Within PET-OMAD-S (machine-learned potential), InP is found to have a volume per atom of 25.4 Å^3/atom. When it is measured, the volume is 25.27 Å³/atom (diffraction).

Within DFT-LDA, a (11-20) slab of NaTiAsCl (R3m) (3.5 Å film) is found to have an electronic density of states near the Fermi level (within about 0.2 eV) of 0.985 states/eV per atom.

Within HSE06 hybrid DFT, a (11-20) slab of AgGaNBr (R3m) (8.3 Å film) is found to have a CBM depth below vacuum of 5.26 eV.

Within GGA-PBE, a (010) slab of wolframite-type InVO4 (P2/c) (17.2 Å film) is found to have a mean nearest-neighbour distance of 1.831 Å, a slab thickness d between the centres of the outermost atoms of 15.87 Å and a minimum nearest-neighbour distance of 1.715 Å.

Within SevenNet-0 (machine-learned potential), CoCrS2Br2 (Pmm2) (remark: doubtful: it includes the strain energy of another functional's geometry) is found to have an enthalpy of formation of -0.58 eV atom⁻¹.

Within GGA-PBE, Au at the Al position (site 6 of 6) in IrAl5Cu (P-6m2) (3.33% Au) is found to have a lattice constant a of 2.868 Å, a lattice parameter c of 30.10 Å, an average nearest-neighbor distance at the 12-coordinate dopant site of 2.814 Å and a volumetric strain based on volume per atom of 0.335 %.

Neutral Se on the Te site (site 2 of 4) in SnGe4SeTe4 (Cm) (30-atom cell, from the pure elements) was studied in DFT-LDA, where its defect formation energy equals -0.17 eV.

Within GGA-PBEsol, the neutral Sr vacancy in Sr2BN2Br (R-3m) (24-atom cell) is found to have a mean outward displacement of first-shell atoms from the defect site of 0.456 Å and a largest atomic shift in the host crystal of 0.458 Å.

Te at the P position in Pd3P (Pnma) (1 in 8) was studied in GGA-PBE (remark: doubtful: it includes the strain energy of another functional's geometry), where its ΔE_sub equals 1.61 eV.

Within SevenNet-0 (machine-learned potential), Y2InGaAl2N6 (P1) is found to have a bulk modulus B of 143 GPa.

ScGa3N4 (Pm-3m) was studied in GGA-PBEsol, where its enthalpy of formation equals -0.59 eV atom⁻¹.

A sheet of Bi2Sb2S3Te3 (Cm) (2 layers) was studied in HSE06@PBE, where its calculated VBM–CBM gap equals 0.75 eV.